The (0001) surface plane of Ag$_8$Cu (R-3, rhombohedral) (13.8 Å thick layer) was studied in DFT-PBEsol, where its density of states within about 0.2 eV of the Fermi level equals 0.316 states/eV per atom. Within DFT-PBEsol, Sc$_{Sr}$ (site 2 of 3) in Sr$_3$Mn$_2$FeO$_9$ (P3m1, trigonal) (substitution level 1/9) is found to have a substitution energy of -0.69 eV. A neutral Mg vacancy in Mg6Bi2N (Fm-3m) (36-atom cell) was studied in DFT-r2SCAN, where its mean outward shift of the defect site's first shell of neighbours equals 0.288 Å and its largest shift of a host atom equals 0.288 Å. The (100) surface plane of BaAgCuSb$_2$ (P4/nmm, tetragonal) (4.7 Å thick layer) was studied in DFT-PBEsol, where its calculated band gap equals 0.00 eV. Au substituting for Ag in AgCu7 (Cmmm) (1 in 4) was studied in DFT-HSE06 (remark: doubtful: it includes the strain energy of another functional's geometry), where its substitution energy equals -0.54 eV. Within DFT-r2SCAN, Mn$_{Nb}$ in NbAs$_2$ (niobium diarsenide) (C2/m, monoclinic) (substitution level 1/16) is found to have a lattice constant a of 9.351 Å, a lattice constant b of 3.419 Å, a lattice constant c of 7.836 Å, a mean distance from the doped site to its 11 nearest neighbours of 2.871 Å and a change in volume per atom of -0.325 %. Within DFT-r2SCAN, HfCo2Ni2Ga3 (P-4m2) (remark: doubtful: the cell and its end members may not have kept one structure) is found to have an energy of mixing from HfCo4Ga3 and HfNi4Ga3 in the P4/mmm structure of 25.94 meV/atom. Within DFT-HSE06, the (100) surface plane of SrAg$_2$GaSi (I4mm, tetragonal) (6.7 Å thick layer) (remark: doubtful: it includes the strain energy of another functional's geometry) is found to have a surface energy of 0.94 J/m2. Within rVV10, TaNbAgS4 (P3m1) (remark: without LO-TO splitting) is found to have a highest zone-center phonon frequency of 403 cm-1. N$_{B}$ (4-fold site) in MgB$_4$ (magnesium tetraboride) (Pnma, orthorhombic) (substitution level 1/32) was studied in DFT-HSE06 (remark: doubtful: it includes the strain energy of another functional's geometry), where its substitution energy equals 1.36 eV. Within DFT-HSE06, the (001) surface plane of Ra$_2$PdO$_3$ (Immm, orthorhombic) (13.5 Å thick layer) is found to have a calculated band gap of 1.59 eV. Cu$_{Si}$ in YSi$_2$ (yttrium disilicide) (P6/mmm, hexagonal) (substitution level 1/16) was studied in DFT-r2SCAN, where its substitution energy equals -1.64 eV. A (10-10)-oriented film of Ta$_2$Fe$_3$Co (~12 Å thick, indexed on the ordered crystal's axes, outermost Fe replaced by Mn) was studied in HSE03, where its net magnetic moment equals 1.48 μB/atom. Within DFT-PBEsol, V$_{Mg}^{0}$ (next to 3 In, 7 Mg and 3 Zn) in Mg$_3$ZnIn (C2/m, monoclinic) (30-atom supercell, referenced to the pure elements) is found to have a formation energy of 0.75 eV. In experiments on Al0.6Ga0.4N (alloy, wurtzite, P63mc), the band gap is 4.72 eV (film, 295 K, optical transmission). Within DFT-r2SCAN, Cd$_{Al}$ (site 2 of 2) in Ga$_2$Al$_3$N$_5$ (Imm2, orthorhombic) (substitution level 1/15) is found to have a calculated widest gap near the Fermi level of 2.858 eV and a calculated gap between filled and empty levels of 0.000 eV. The (11-20) surface of Mn4AlSnC2 (P-6m2) (4.4 Å film) was studied in DFT-HSE06 (remark: not the ground state), where its net magnetic moment equals 1.50 μB/atom.